[PET-MAD-S 1.6 (machine-learned potential)] FrCs3Pt2H4 (francium cesium platinum hydride) in Amm2, no. 38: compression modulus = 13 GPa
[HSE06 hybrid DFT] PbGe3Si6 in Imm2: ΔE_f = 0.12 eV per atom
[PET-MAD-S 1.6 (machine-learned potential)] LiCu3TiS4 (lithium copper titanium sulfide) in P-43m, no. 215: compression modulus = 55 GPa
[HSE06 hybrid DFT] InGa3P2Bi2 in Amm2, no. 38: frequency of the lowest Γ-point optical mode (negative values denote imaginary frequencies) = 35.71 1/cm
[GFN1-xTB (tight binding)] Sn2Si3 (tin silicide) in C2/m, no. 12: cell volume per atom = 25.3 Å³/atom
[r²SCAN+D3(BJ)] LiPbN (lithium lead nitride) in P63mc, no. 186: calculated direct gap E_g,dir = 1.489 eV
[r2SCAN meta-GGA] YAgZn2 intermetallic in Fm-3m, no. 225: cell volume per atom = 18.3 Å³/atom
[r²SCAN+rVV10] La2ZnO4 (lanthanum zinc oxide) in I4/mmm, no. 139: cell volume per atom = 14.5 Å³/atom
[TM] ilmenite zinc tin trioxide, uniaxial [0001] strain of +2.4%: calculated direct gap E_g,dir = 1.766 eV [experiment: unstrained ZnSnO3 (R-3): band gap 3.7 eV (powder, optical absorption)]
[DFT-LDA] SrCa3Pb6Ga2 intermetallic in R3m, no. 160: ΔE_f = -0.33 eV per atom
[GGA-PBEsol] Ta2AuAl intermetallic in Cmm2, no. 35, at the lattice parameters of Ta2AuZn: electron mean free path at 300 K = 7.363 nm
[HLE17] AgAl2AsTe2 in I-4m2, no. 119 (remark: doubtful): hole effective mass (harmonic mean over directions) = 0.833 m₀
[DFT-LDA] Hf2ZrSe2Te4 in P3m1, no. 156, uniaxial [11-20] strain of +1.6%: density of states within about 0.2 eV of the Fermi energy = 0.286 states/eV per atom, strain energy = 1.680 meV per atom, stress along the uniaxial loading direction (positive for tension) = 1.203 GPa
[GGA-PBEsol] Rb2AgBi in Cmcm: cell volume per atom = 38.3 Å³/atom
[LDA+U] AgRhO2 (silver rhodium oxide) in P63/mmc, no. 194: calculated band gap = 0.38 eV [experiment: AgRhO2 (R-3m): optical gap 1.7 eV (the onset of absorption, at an unstated temperature, by diffuse reflectance, on a powder in KBr)]
[r2SCAN meta-GGA] In5Ga2As7 (indium gallium arsenide) in I-4m2, no. 119 (remark: without LO-TO splitting): maximum zone-center phonon frequency (no LO-TO splitting) = 254 1/cm